Calculated properties

Crystal	Space group	experimental value	Functional	Remark	Volume per atom [Å³ per atom]
hcp Ag	P63/mmc	volume = 17.81 Å³/atom (diffraction)	vdW-DF-C09	-	16.9
monoclinic ZrO2	P21/c	volume = 11.72 Å³/atom (diffraction)	PET-OMat-S (machine-learned potential)	-	12.0
orthorhombic Ca2SnZn	Amm2	-	PET-OMAD-S (machine-learned potential)	-	27.0
hexagonal Al2As3B3GaN3	P-62m	-	MACE-MPA-0+D3(BJ) (machine-learned potential)	doubtful: it relaxed to a cell whose proportions differ from the given one's by over 8%	14.2
YAlSc4In2N8	C2/m	-	DFT (PBEsol)	-	11.6
orthorhombic As3In4P	Amm2	-	DFT (PBEsol)	-	27.5
monoclinic GeHg2Se4	C2	GeHg2Se4 (I-4): volume = 25.87 Å³/atom (150 K, diffraction)	optB88-vdW	-	28.1
Ag2CuNiIn8	P422	-	SevenNet-l3i5 (machine-learned potential)	-	21.4
trigonal GaIn3SSe2Te	P31m	-	PBE+D3(BJ)	-	29.2
LaPtGe	I41md	-	DFT (PBE)	-	23.3
monoclinic Cl2NbS2	C2/m	volume = 21.75 Å³/atom (diffraction)	SevenNet-0+D3(BJ) (machine-learned potential)	-	19.9
Rb5Sr2Bi3	I4/mmm	-	PET-OMAD-S (machine-learned potential)	-	46.2
orthorhombic Al4As5B	Imm2	-	SevenNet-0 (machine-learned potential)	-	21.4
rhombohedral Pb3Si5	R3m	-	DFT (PBE)	-	28.0
orthorhombic LiNb2O5	Pmmn	-	DFT (PBEsol)	-	12.1
In3NAs2	I-4m2	-	DFT (PBEsol)	-	23.3
monoclinic GaInN2	Cm	-	GFN1-xTB (tight binding)	-	14.9
monoclinic Hf2S8SnTi	P2/m	-	PET-OMAD-S+D3(BJ) (machine-learned potential)	-	19.7
trigonal CdTe2Zn	P3m1	-	r2SCAN meta-GGA	-	31.8
orthorhombic Au5CuNi6	Pmm2	-	DFT (PBEsol)	-	15.0
hexagonal Pt2Si3	P6_3/mmc	-	DFT (PBEsol)	-	15.8
triclinic Li6SSb2Se5	P1	-	DFT (PBEsol)	-	21.7
monoclinic AsNb4P3	Cm	-	r2SCAN meta-GGA	-	16.3
orthorhombic Ge2NiTi	Pmn2_1	-	DFT (PBEsol)	-	14.3